First-principles data

L10 AuCu (P4/mmm), -1.5% biaxial strain in the (100) plane by PBEsol -> volume 14 Å³/atom [experimental value: unstrained AuCu (P4/mmm): volume = 14.39 Å³/atom (diffraction)]
D019 InTi3 (P6_3/mmc, no. 194), +1% isotropic strain within the (0001) plane by r2SCAN -> strain perpendicular to the (0001) plane -0.597 %
VSrF6 (R-3m, no. 166), ferromagnetic (10-11) planes stacked antiferromagnetically by r2SCAN -> magnetic moment per atom 0.0 μB/atom
TaTi2Se4Te2 (P3m1), +1% biaxial strain in the (0001) plane by r2SCAN+D3(BJ) -> volume 25 Å³/atom
PbBeNa2P2 (P3m1, no. 156), -3% isotropic strain within the (0001) plane by AK13 -> computed minimum direct band gap 2.195 eV
TaSi3C4 (Amm2, no. 38), at a pressure of 6 GPa by PBEsol -> volume 11 Å³/atom
C2H6Se6 (P21/c), -1% uniaxial strain along [010] by r2SCAN+D3(BJ) -> mh* (harmonic average over directions) 1.857 m_0, strain energy per atom 0.023 meV per atom, uniaxial tensile stress (negative in compression) -0.101 GPa
Mo3TiSSe7 (Pm, no. 6) by r2SCAN -> DOS within ~0.4 eV of EF 0.353 states/eV per atom
Ga6AuCa (P4/mmm, no. 123), at a pressure of 5 GPa by r2SCAN -> volume 18 Å³/atom
In2Sc2YN5 (R3m, no. 160), uniaxial [0001] strain of +1.5%, laterally clamped by r2SCAN -> mh* (harmonic average over directions) 0.438 m_0, strain energy per atom 3.031 meV per atom, uniaxial tensile stress (negative in compression) 5.542 GPa
MnK2CsSe4 (I-42m, no. 121), parallel spin configuration by PBEsol -> maximum local spin moment 1.895 μ_B
Hg3AsCl2Br (Pm, no. 6) by MACE-MPA-0 (machine-learned potential) -> volume 34 Å³/atom
WTi2O6 (C2) by r2SCAN -> computed electronic band gap 0.0 eV
CuBiBaTe3 (Cmcm, no. 63) by WC -> ΔHf -0.7 eV atom⁻¹
Ag2ZnSiS4 (Pc), +1.5% uniaxial strain along [010] by SCAN+rVV10 -> computed electronic band gap 2.1 eV [experimental value: unstrained Ag2ZnSiS4 (monoclinic, Pc): band gap = 3.28 eV (direct)]
ZrCu2Tl2Se4 (C2/m, no. 12), -0.5% isotropic strain within the (001) plane by HSE06 -> computed minimum direct band gap 0.908 eV
tetragonal CHN, at a pressure of 2 GPa by PET-OMAD-S+D3(BJ) (machine-learned potential) (remark: without LO-TO splitting) -> highest phonon wavenumber at q = 0 (without LO–TO splitting) 3015 cm⁻¹
Al2InYN4 (C2/m, no. 12) by HSE06 -> computed minimum direct band gap 3.062 eV
AlNi2Ga (Fm-3m, no. 225) by MS2 -> volume 12 Å³/atom
NiCoHf2Si4 (Pm, no. 6) by optPBE-vdW -> computed electronic band gap 0.0 eV
Pb4Ni3Pt2 (P3m1, no. 156), ε_biax = -2.25% in the (0001) plane, all other strains zero by HSE06 -> computed electronic band gap 0.0 eV
LiAg2TaSe4 (I-4), -4.5% uniaxial strain along [100], other dimensions held by PBEsol -> computed minimum direct band gap 1.520 eV
CuGe2As3 (Cc, no. 9), at a pressure of 2 GPa by HSE06 -> computed electronic band gap 0.3 eV
HgCu2SiS4 (I-42m, no. 121) by OFR2 -> computed electronic band gap 0.5 eV
Cu5AgNi2 (C2/m, no. 12), -1% isotropic strain within the (010) plane by EAM (force field) -> volume 12 Å³/atom
MgY2Ni4Si3 (P-4m2), +1.5% biaxial strain in the (110) plane, other dimensions held by LDA -> computed electronic band gap 0.0 eV
Sn2Cd3Se3TeS (Cm, no. 8) by BEEF-vdW -> mh* (harmonic average over directions) 1.292 m_0
Pt5Ba6O15 (R32, no. 155) by PET-OMat-S (machine-learned potential) -> volume 16 Å³/atom
CdAlSbTe (R3m) by r2SCAN -> computed electronic band gap 1.4 eV
Fe3CrNb2 (P6_3/mmc, no. 194), uniaxial [0001] strain of +2.4% by LDA -> DOS within ~0.4 eV of EF 1.442 states/eV per atom, spin polarisation in the vicinity of the Fermi level -8.62 %, maximum local spin moment 0.583 μ_B
D019 InNi3, uniaxial [0001] strain of -2.4%, laterally clamped by HSEsol -> computed electronic band gap 0.0 eV [experimental value: unstrained InNi3 (P63/mmc): band gap = 0 eV (a metal, no gap)]
Ru2EuSiP (I4mm, no. 107) by PBEsol+SOC -> DOS within ~0.2 eV of EF 1.230 states/eV per atom, maximum local spin moment 6.369 μ_B, largest orbital moment magnitude on any atom 0.482 μ_B